| Crystal | Space group | System | expt. | Theory | Remark | Result |
|---|---|---|---|---|---|---|
| TaNb4Mo | Cmmm | -1% uniaxial strain along [100] | - | r2SCAN | - | longest distance from Nb to its first shell of neighbours 3.340 Å; mean transverse strain 0.359 % |
| PdCu$_{4}$Sn | F$\bar{4}$3m, no. 216 | - | - | PBEsol | - | volume 13 Å³/atom |
| TaPt8 | I4/mmm | +1.6% uniaxial strain along [100] | - | EAM (force field) | without LO-TO splitting | highest zone-center phonon frequency 144 cm-1 |
| Hg$_{2}$PI$_{2}$ | P$\bar{1}$, no. 2 | - | - | PET-OMat-S+D3(BJ) (machine-learned potential) | - | volume 32 Å³/atom |
| Zr$_{2}$InZn | P4/mmm, no. 123 | - | - | WC | - | theoretical band gap 0.0 eV |
| Y$_{2}$W$_{2}$O$_{9}$ | P$\bar{1}$, no. 2 | - | - | PET-OMAD-S (machine-learned potential) | - | volume 12 Å³/atom |
| W$_{3}$Ta | Pm$\bar{3}$n, no. 223 | - | - | revTPSS | - | volume 17 Å³/atom |
| ZrHfRu2 | Fm-3m | on the lattice of ZrNbRu2 | - | r2SCAN | - | phonon-limited resistivity at 300 K 6 μΩ cm |
| GaAl$_{3}$N$_{3}$P | Cm, no. 8 | - | - | r2SCAN | - | volume 13 Å³/atom |
| MoCuAl4 | P4/mmm | - | - | r²SCAN+SOC | - | theoretical band gap 0.0 eV |
| SrCaPt$_{2}$Ga | Imm2, no. 44 | - | - | HSE06 | - | elastic Debye temperature 237.4 K |
| Sc$_{2}$ZrPd$_{3}$ | Immm, no. 71 | - | - | PBEsol | - | density of states within about 0.4 eV of the Fermi level 0.612 states/eV per atom; highest zone-centre vibration of the computed cell 228.8 cm⁻¹ |
| AlRhF$_{6}$ | R$\bar{3}$, no. 148 | uniaxial [1$\bar{1}$00] strain of +3% | - | vdW-DF-C09 | - | theoretical smallest direct gap 1.849 eV |
| Zr$_{4}$SiGe | Imma, no. 74 | - | - | GAM | - | formation energy -0.6 eV/atom |
| Ir$_{2}$BiSbP$_{2}$ | P2$_{1}$, no. 4 | - | - | PBEsol | - | formation energy -0.5 eV/atom |
| PtGe$_{2}$ | Fm$\bar{3}$m, no. 225 | in the unit cell of PtSn$_{2}$ | unstrained PtGe2 (Pnnm): band gap 0 eV (metallic, no gap) | BEEF-vdW | - | theoretical band gap 0.0 eV |
| Rh$_{2}$CuTi$_{3}$ | Cmmm, no. 65 | - | - | PET-OMat-S (machine-learned potential) | - | bulk modulus 162 GPa |
| tetragonal Zr-In-Ga compound ZrInGa2 | #119 | - | - | MS1 | - | density of states within about 0.2 eV of the Fermi level 0.270 states/eV per atom; mean Fermi velocity 7.878 10⁵ m/s |
| CsHO | Cmc2$_{1}$, no. 36 | +3% equibiaxial strain in (001), other strain components zero | - | HSE06 | doubtful: the cell isn't fully relaxed; without LO-TO splitting | highest zone-center phonon frequency 3781 cm-1 |
| Pb$_{2}$SeTe | Pmmn, no. 59 | - | PbSe0.5Te0.5 (alloy, Fm-3m): band gap 0.3 eV (300 K, optical gap) | TASK | - | theoretical band gap 1.0 eV |
| InBNAs | R3m, no. 160 | - | - | r2SCAN | - | volume 15 Å³/atom |
| Hf$_{2}$SnN | P6$_{3}$/mmc, no. 194 | in the unit cell of Hf$_{2}$GeN | - | PBEsol | - | density of states within about 0.2 eV of the Fermi level 0.372 states/eV per atom |
| AgCd2InS4 | I-42m | -3% biaxial strain in the (001) plane | - | HSE06 | without LO-TO splitting | highest zone-center phonon frequency 325 cm-1 |
| Y$_{3}$GaN | Pm$\bar{3}$m, no. 221 | uniaxial [001] strain of +0.8% | - | PBEsol | - | resistivity from phonons at 300 K (in the basal plane) 25.52 μΩ cm; resistivity from phonons at 300 K (along c) 25.59 μΩ cm; electron-phonon coupling constant λ 0.229; electrons' mean free path at 300 K 9.227 nm |